DFT results

[PBEsol] Zr2PtSi2 (space group P4/mbm): lowest optical phonon at the zone centre (negative if imaginary) = 83.48 cm⁻¹, resistivity from phonons at 300 K (in the basal plane) = 90.82 μΩ cm, resistivity from phonons at 300 K (along c) = 89.97 μΩ cm, electron-phonon coupling constant λ = 0.623, electrons' mean free path at 300 K = 3.672 nm
[PBEsol] MgCdZn4Se2Te4 (space group C222): volume = 27.7 Å³/atom
[HSE06] ZrPdIn (space group P63/mmc): volume = 18.9 Å³/atom
[PET-OMAD-S (machine-learned potential)] PbCl2-type calcium difluoride (remark: without LO-TO splitting): highest zone-center phonon = 412 cm-1 [observed: CaF2 (fluorite, Fm-3m): highest zone-centre phonon = 320 cm⁻¹ (Raman spectroscopy)]